B2 VRu (Pm-3m, No. 221)
functional: TM
calculated band gap: 0.0 eV
observed: band gap 0 eV (CsCl type, a metal, no gap)

IrSn4 (Ccce, No. 68)
functional: HSEsol
calculated band gap: 0.0 eV
observed: IrSn4 (I41/acd): band gap 0 eV (a metal, no gap)

Mg2Ga2S5, free-standing 2D crystal, parallel-stacked bilayer with S directly above non-interfacial S
functional: HISS
calculated band gap: 3.0 eV

ordered Sr0.5Ca0.5O (R-3m, No. 166), 1/1 superlattice
functional: GW (G0W0 from r²SCAN)
calculated band gap: 5.4 eV

NbRu3 (P6_3/mmc, No. 194)
functional: LAK
calculated band gap: 0.0 eV
observed: NbRu3 (phase not stated): band gap 0 eV (a metal, no gap)

W2IrPt (P2/m), 2 + 2 superlattice
functional: r²SCAN
calculated band gap: 0.0 eV

NbCrN (P4/nmm, No. 129)
functional: PBEsol+DMFT
calculated band gap: 0.0 eV

Ni2BiSb (Amm2, No. 38)
functional: PBEsol+DMFT
calculated band gap: 0.0 eV

NbVCr4 (F-43m, No. 216), 1/1 superlattice
functional: r²SCAN
calculated band gap: 0.0 eV

SnSe2 (I-42d, No. 122)
functional: r²SCAN+D3(BJ)
calculated band gap: 1.7 eV
observed: SnSe2 (phase not stated): band gap 1.0 eV (single crystal, indirect)

Mg2Y3Al (P-3m1, No. 164)
functional: MS1
calculated band gap: 0.0 eV

GdLuO3 (P-3m1, No. 164), 2/2 superlattice
functional: GGA-PBEsol
calculated band gap: 3.2 eV

PtGaSi (P4/nmm, No. 129)
functional: r²SCAN
calculated band gap: 0.0 eV

EuFCl (P4/nmm, No. 129)
functional: HSEsol
calculated band gap: 2.5 eV

Hf2ZrGeN4O2 (P4mm, No. 99), 2/2 superlattice
functional: HSE
calculated band gap: 0.8 eV

Ga2AlBP3Sb (P3m1), 1 + 1 superlattice
functional: revTPSS
calculated band gap: 0.0 eV